Simulation summary

Q: What does PBE0@PBE give for barium hydride in P4₂/mnm, tetragonal?
A: The computed minimum vertical band gap is 3.600 eV.

In experiments on unstrained TiO2 (rutile, P42/mnm), the smallest direct gap is 3.2 eV.
Task: estimate the HSEsol result for rutile TiO2 in P42/mnm (-1.2% biaxial strain in the (110) plane).
Answer: computed minimum vertical band gap 3.262 eV

Task: estimate the HSE06@PBE result for ZnPdO₂ in Pmna, orthorhombic.
Answer: computed minimum vertical band gap 2.829 eV

Experimentally, unstrained BaS (NaCl structure, Fm-3m) has a smallest direct gap of 3.94 eV (2 K, at X).
Q: What does GW (G₀W₀@LDA) give for rock-salt barium sulfide (+1.5% (001) biaxial strain)?
A: The computed minimum vertical band gap is 3.735 eV.

Q: What does PBE0@PBE give for ordered Cd₁.₅Mg₀.₅SnO₄ in Pm, monoclinic?
A: The computed minimum vertical band gap is 3.153 eV.

Q: What does HSE06@PBE give for Mg₂ZnO₃ in P3̄m1, trigonal (uniaxially strained by +1.6% along [0001])?
A: The computed minimum vertical band gap is 4.972 eV.

When unstrained PbTe (rocksalt, Fm-3m) is measured, the smallest direct gap is 0.32 eV (300 K, direct).
Task: estimate the rev-vdW-DF2 result for rock-salt lead telluride in Fm3̄m, cubic (-1% (110) biaxial strain).
Answer: computed minimum vertical band gap 0.713 eV

Task: estimate the PBEsol result for H2ZnSiO4 in Pm (on the lattice of H2CdSiO4).
Answer: computed minimum vertical band gap 2.585 eV

Task: estimate the PBEsol result for HfSiC2 in P63mc (-1.5% uniaxial strain along [11-20]).
Answer: computed minimum vertical band gap 0.934 eV

Q: What does PBE give for ordered ZrGe₀.₅Si₀.₅O₄ in I4̄, tetragonal?
A: The computed minimum vertical band gap is 3.945 eV.

Task: estimate the HSE06@PBE result for ordered Hf₀.₅Zr₀.₅O₂ in R3̄m, rhombohedral (P = 6 GPa).
Answer: computed minimum vertical band gap 5.631 eV

Measurements on unstrained GaSe (P63/mmc) find a smallest direct gap of 1.97 eV (powder, diffuse reflectance).
Task: estimate the HSE06 result for β-GaSe in P63/mmc (+1.2% biaxial strain in the (0001) plane).
Answer: computed minimum vertical band gap 1.412 eV

Q: What does PBE give for ordered Hf₀.₂₅Zr₀.₂₅Ti₀.₅O₂ in Pm, monoclinic?
A: The computed minimum vertical band gap is 2.826 eV.

Q: What does mBJ give for CsLiNiF₆ in F4̄3m, cubic?
A: The computed minimum vertical band gap is 4.081 eV.

Q: What does SCAN give for Cd4Se3Te in Cm?
A: The computed minimum vertical band gap is 0.679 eV.

Q: What does WC give for an isolated sheet of germanium selenide (uniaxial Δa/a0 = +0.8%, with a the shortest lattice vector)?
A: The computed minimum vertical band gap is 0.890 eV.

Task: estimate the GLLB-SC result for Hf3Si3N8 in C2.
Answer: computed minimum vertical band gap 3.676 eV

Task: estimate the HSE06@PBE result for ordered K₀.₅Li₀.₅NbO₃ in R32, rhombohedral (P = 12 GPa).
Answer: computed minimum vertical band gap 4.054 eV

Q: What does HSEsol give for an isolated sheet of hafnium disulfide?
A: The computed minimum vertical band gap is 2.931 eV.

As measured, PdS (P42/m) has a band gap of 1.6 eV (approximate, n-type).
Task: estimate the r²SCAN result for vysotskite (PdS) in P42/m.
Answer: computed minimum vertical band gap 0.295 eV

Task: estimate the r²SCAN result for B₂AsSb in R3m, rhombohedral.
Answer: computed minimum vertical band gap 1.631 eV

Task: estimate the r²SCAN result for LiScO2 in Pnma.
Answer: computed minimum vertical band gap 4.878 eV

Task: estimate the LDA result for ordered Ga₀.₂Al₀.₈As in R3m, rhombohedral.
Answer: computed minimum vertical band gap 1.305 eV

Q: What does LDA give for a sheet of GaP?
A: The computed minimum vertical band gap is 2.147 eV.